Simulation summary

HSE06+D3(BJ) run on beta-V2O5 (remark: without LO-TO splitting) finished: highest zone-center phonon frequency = 1160 cm-1; vs experimental value: highest zone-centre phonon = 1017 cm⁻¹ (powder, Raman spectroscopy)
HISS run on ordered In2.5Ga0.5S4 (space group I-4, No. 82) finished: calculated band gap = 0.00 eV
PBEsol+U run on Cs2MoOBr5 (space group I4mm), -3% biaxial strain in the (001) plane finished: largest spin moment on one atom = 0.957 μB
PBEsol run on NaAlSe2 (space group C2/c), +1.6% biaxial strain in the (001) plane finished: energy relative to the unstrained cell = 0.934 meV/atom, mean in-plane stress, positive in tension = 0.486 GPa
r²SCAN run on Ca2AlGaSb2O10 (space group C2) (remark: doubtful) finished: hole mass (harmonic mean over directions) = 2.204 m_e
HSE06 run on ordered AlP0.5Sb0.5 (space group R3m, No. 160) finished: calculated smallest direct gap = 1.263 eV
WC run on ordered In0.5Al1.5Ru (space group P4/mmm, No. 123) finished: density of states within about 0.2 eV of the Fermi level = 0.290 states/eV per atom
r²SCAN run on LiAgSe (space group F-43m, No. 216) (remark: without LO-TO splitting) finished: highest zone-center phonon frequency = 216 cm-1
PBEsol run on Sc2Te2Se (space group Cc, No. 9) finished: hole mass (harmonic mean over directions) = 0.172 m_e, shear modulus (Hill average) = 25.17 GPa, Young's modulus (Hill average) = 65.84 GPa, highest zone-centre vibration of the computed cell = 277.0 cm⁻¹, energy of mixing from Sc2Se3 and Sc2Te3 in the R-3c structure = 23.69 meV/atom, Poisson's ratio (Hill average) = 0.308
PBEsol run on BaSr2ZrAl2O9 (space group P-3m1, No. 164), biaxially strained by -0.5% in the (0001) plane finished: volume = 12.1 Å³/atom
PBEsol run on CsVS2 (space group C2/c, No. 15) (remark: without LO-TO splitting) finished: highest zone-center phonon frequency = 469 cm-1
AM05 run on LiMg2GaS4 (space group I-42m) finished: hole mass (harmonic mean over directions) = 0.721 m_e